Calculations on Sc$_{2}$HfN$_{3}$ (Immm, no. 71) with DFT (r2SCAN) yield a λ$_{ep}$ of 0.319 and an electron mean free path at 300 K of 14.25 nm.
With N12, we obtain for RbCaIrH$_{6}$ (F-43m, no. 216) (remark: doubtful) a hole effective mass (harmonic mean over directions) of 9.200 mₑ.
With r2SCAN+D3(BJ), we obtain for bulk Janus 3R-MoSSe a unit-cell parameter a of 3.237 Å, a lattice constant c of 18.91 Å, a mass per unit volume of 6.006 g/cm3, an average nearest-neighbor distance of 2.445 Å, a shortest center-to-vertex distance in the Se coordination polyhedron of 2.521 Å and a largest Se–ligand distance in the first coordination shell of 2.521 Å.
When unstrained CdSe (P63mc) is measured, the volume is 28.05 Å³/atom (diffraction). Calculations on wurtzite CdSe (P63mc) (-2% biaxial strain in the (10-10) plane) with HSEsol yield an average volume per atom of 27.4 Å3/atom.
Calculations on Pt2Mo-type VNi2 (Immm) (-0.8% biaxial strain in the (010) plane) with hybrid DFT (HSE06) yield a mean density of states in a window of roughly ±0.2 eV centred on E$_{F}$ of 0.591 states/eV per atom, a Fermi-surface average of v$_{F}$ of 5.103 10⁵ m/s, a strain energy E$_{s}$ of 1.086 meV atom⁻¹ and a mean in-plane stress (negative in compression) of -1.904 GPa.
With hybrid DFT (HSE06), we obtain for Cd3MnSe4 (R3m) (remark: not the ground state) a total magnetic moment per atom of 0.62 μB per atom.
Calculations on CsRbSn$_{2}$O$_{3}$ (R-3m, no. 166) (at 4.5 GPa) with hybrid DFT (HSE06) yield a theoretical band gap E$_{g}$ of 1.35 eV.
With mTASK, we obtain for MgAl$_{2}$O$_{4}$ spinel (+0.8% uniaxial strain along [110]) a theoretical band gap E$_{g}$ of 8.26 eV.